{"compound": "CuPd5Ti2", "space_group": "#139", "method": "SevenNet-l3i5 (machine-learned potential)", "volume [Å³ per atom]": 15}
{"compound": "Co2PdNi5", "space_group": "Pbam", "system": "neutral Pd-on-Co antisite, 32-atom cell", "method": "GGA-PBEsol", "mean outward shift of the defect site's first shell of neighbours [Å]": 0.053, "largest shift of a host atom [Å]": 0.083}
{"compound": "FeCa4O5", "space_group": "#87", "method": "TASK", "largest spin moment on one atom [μB]": 3.732}
{"compound": "PtSrBaSi", "system": "(11-20)-cut slab, about 11 Å thick, orientation given in the ordered crystal's axes, with calcium in place of the outermost barium", "method": "GGA-PBEsol", "density of states within about 0.2 eV of the Fermi level [states/eV per atom]": 0.837}
{"compound": "Pt2Y7Se2 (010)", "space_group": "#44", "system": "d_slab = 7.5 Å", "method": "GGA-PBEsol", "surface energy [J/m²]": 1.5}
{"compound": "Pd4Rh", "space_group": "#166", "system": "neutral Pd monovacancy (V_{Pd}) (next to 12 Pd), 35-atom cell, Pd-rich growth conditions", "method": "GGA-PBEsol", "formation energy [eV]": 1.5}
{"compound": "Cu2Ti3CrS8", "space_group": "R-3m", "system": "N substituting for S (next to 1 Cu and 3 Ti), 1 in 16", "method": "r²SCAN", "remark": "not the ground state", "lattice constant a [Å]": 6.959, "lattice constant c [Å]": 17.13, "mean distance from the doped site to its 4 nearest neighbours [Å]": 2.002, "change in volume per atom [%]": -2.981}
{"compound": "Au3BaSi", "space_group": "#107", "method": "GGA-PBEsol", "volume [Å³ per atom]": 22}
{"compound": "NiV4Ta", "space_group": "#65", "method": "PET-OMat-S (machine-learned potential)", "elastic Debye temperature [K]": 319.4}
{"compound": "ordered Sn0.4Si0.2Ge0.4", "space_group": "#1", "system": "neutral Si monovacancy (V_{Si}) (next to 3 Ge and 1 Sn), 30-atom supercell, elemental reference states", "method": "LDA", "formation energy [eV]": 0.9}
{"compound": "WTaSSe3", "space_group": "#156", "system": "Sc-on-W substitution (Sc_{W}) (next to 6 Se), substituted fraction x = 1/6", "method": "r2SCAN+D3(BJ)", "substitution energy [eV]": -1.0}
{"compound": "tialite (TiAl2O5)", "system": "Ir-on-Al substitution (Ir_{Al}), substituted fraction x = 1/12", "method": "r2SCAN+rVV10", "substitution energy [eV]": 7.9}
{"compound": "CuCo7Nb3Ti", "space_group": "#160", "system": "Li-on-Cu substitution (Li_{Cu}), substituted fraction x = 1/4", "method": "r2SCAN+rVV10", "substitution energy [eV]": 0.8}
{"compound": "KNaGeO3", "space_group": "Pna21", "system": "neutral O vacancy (site 1 of 3), 48-atom cell", "method": "PBE0", "calculated widest gap near the Fermi level [eV]": 5.016, "calculated gap between filled and empty levels [eV]": 5.016}
{"compound": "Tl2PdBr5Cl", "space_group": "#107", "method": "GGA-PBEsol", "formation energy [eV per atom]": -0.7}
{"compound": "CuK2Rb3P2", "space_group": "#166", "method": "HISS", "elastic constant C44 [GPa]": 5.17, "Poisson's ratio (Hill average)": 0.298, "longitudinal speed of sound in a polycrystal [km/s]": 3.281, "transverse speed of sound in a polycrystal [km/s]": 1.759, "elastic Debye temperature [K]": 186.2}
{"compound": "chlorargyrite (AgCl)", "method": "r²SCAN", "volume [Å³ per atom]": 21, "expt.": "volume = 21.33 Å³/atom (diffraction)"}
{"compound": "Pt3Mn2Ti (010)", "space_group": "#65", "system": "d_slab = 5.9 Å", "method": "SevenNet-0 (machine-learned potential)", "remark": "not the ground state", "surface energy [J/m²]": 1.4}
{"compound": "Sn3Se4", "system": "Ga substituting for Sn (site 1 of 2) in a sheet, 1 in 12", "method": "r2SCAN+SOC", "remark": "doubtful: the cells may differ in a second way, such as a distortion that only some of them made, so their differences needn't come from the stated change", "density of states within about 0.4 eV of the Fermi level [states/eV per atom]": 0.220}
{"compound": "CrBr2", "space_group": "P42/mnm", "system": "(001) surface, 3.7 Å film", "method": "r2SCAN+rVV10", "largest spin moment on one atom [μB]": 3.688}
{"compound": "MgHfO3", "space_group": "R-3", "system": "neutral Xe interstitial, 70-atom cell, from the pure elements", "method": "HSE06", "remark": "doubtful: it includes the strain energy of another functional's geometry", "formation energy [eV]": 10.7}
{"compound": "BiSn2In4Co4Sb", "space_group": "#6", "method": "HSE06", "remark": "doubtful: it includes the strain energy of another functional's geometry", "energy of mixing from Co2In2SnSb and Co2In2SnBi in the R3m structure [meV/atom]": 1.885}
{"compound": "Mo3Ti (010)", "space_group": "#11", "system": "d_slab = 8.8 Å", "method": "vdW-DF2", "work function [eV]": 4.7}
{"compound": "GaAg2AuLa4 (10-10)", "space_group": "#166", "system": "d_slab = 6.1 Å", "method": "GGA-PBEsol", "surface energy [J/m²]": 1.0}